We ran r²SCAN on perovskite CaHfS3 and found that its magnetic moment per atom is 0.0 μB per atom.

We ran r²SCAN on VSbO4 (space group Pbcn) and found that its magnetic moment per atom is 0.0 μB per atom.

We ran r²SCAN on CoIn2La6 (space group P-62m) and found that its magnetic moment per atom is 0.0 μB per atom.

We ran r2SCAN+rVV10 on In6Mg2Sn (space group Fmmm) and found that its magnetic moment per atom is 0.0 μB per atom.

We ran r²SCAN on ZnAlON (space group Pca21) and found that its magnetic moment per atom is 0.0 μB per atom.

When N8Zr7 (space group Fm-3m) is calculated with r²SCAN, the magnetic moment per atom is 0.0 μB per atom.

We ran r²SCAN on GaRu2V (space group Fm-3m) and found that its magnetic moment per atom is 0.0 μB per atom.

When PSn3Zr5 (space group P63/mcm) is calculated with r²SCAN, the magnetic moment per atom is 0.0 μB per atom.

When Ca6NPt2 (space group P21/c) is calculated with r²SCAN, the magnetic moment per atom is 0.0 μB per atom.

We ran r2SCAN+rVV10 on InMg2Pt3 (space group Cmmm) and found that its magnetic moment per atom is 0.0 μB per atom.

We ran r²SCAN on HoNbO6Sr2 (space group Fm-3m) (remark: 4f moments left out) and found that its magnetic moment per atom is 0.0 μB per atom.

When Al7RhW12O48 (space group P1) is calculated with r²SCAN, the magnetic moment per atom is 0.0 μB per atom.

When ordered Mg2.5Cd0.0625Zn0.4375N2 (space group Imm2) is calculated with r2SCANh, the magnetic moment per atom is 0.0 μB per atom.

We ran r2SCAN+rVV10 on Ho5PdSb2 (space group Pnma) (remark: 4f moments left out; the magnetic order is undecided) and found that its magnetic moment per atom is 0.1 μB per atom.

When ordered AgGa0.125Al0.875O2 (space group P-3m1) is calculated with HSE06, the magnetic moment per atom is 0.0 μB per atom.

When Ag3BaCa (space group Cmcm) is calculated with r2SCAN+rVV10, the magnetic moment per atom is 0.0 μB per atom.

When Mn2FePb3 (space group Cmmm) is calculated with r²SCAN, the magnetic moment per atom is 1.7 μB per atom.

When VNi47Ge16 (space group I4/mmm) is calculated with r²SCAN, the magnetic moment per atom is 0.1 μB per atom.

We ran r2SCAN+rVV10 on Zr2CuSb3 (space group P21/m) and found that its magnetic moment per atom is 0.0 μB per atom.

When CuRhZr4 (space group P4/mmm) is calculated with r²SCAN, the magnetic moment per atom is 0.0 μB per atom.

When CdPo (space group F-43m) is calculated with HSEsol, the magnetic moment per atom is 0.0 μB per atom.

When MgNb2O6 (space group P42/mnm) is calculated with r2SCAN+rVV10, the magnetic moment per atom is 0.0 μB per atom.

When O7SbSc3 (space group C2221) is calculated with r²SCAN, the magnetic moment per atom is 0.0 μB per atom.

Experiment gives Ho2Mn2O7 (Fd-3m) a saturation moment per atom of 1.127 μB (powder, SQUID saturation magnetisation at 5 K). We ran r2SCAN+rVV10 on Ho2Mn2O7 (space group Fd-3m) (remark: 4f moments left out; the magnetic order is undecided) and found that its magnetic moment per atom is 0.5 μB per atom.

When BNi5Si (space group P4/mmm) is calculated with r²SCAN (remark: the magnetic order is undecided), the magnetic moment per atom is 0.1 μB per atom.

When GaAl2P3 (space group Cc) is calculated with r2SCAN+rVV10, the magnetic moment per atom is 0.0 μB per atom.

When Ag2BaPd3 (space group Cmmm) is calculated with r²SCAN, the magnetic moment per atom is 0.0 μB per atom.

When Ag8Ga7O16Rh (space group R-3m) is calculated with HSE06, the magnetic moment per atom is 0.0 μB per atom.

We ran r²SCAN on O48RhSi15Zn16 (space group P1) (remark: the magnetic order is undecided) and found that its magnetic moment per atom is 0.0 μB per atom.

When Co12P7Y2 (P-6) is measured, the saturation moment per atom is 0.1762 μB (powder, 1.4 K, pulsed-field magnetisation up to 56 T). When Co12P7Y2 (space group P-6) is calculated with r²SCAN, the magnetic moment per atom is 0.4 μB per atom.

We ran r2SCAN+rVV10 on β-PbO (space group Pbcm) and found that its magnetic moment per atom is 0.0 μB per atom.

When MgCdBr4 (space group C2/m) is calculated with HSE06, the magnetic moment per atom is 0.0 μB per atom.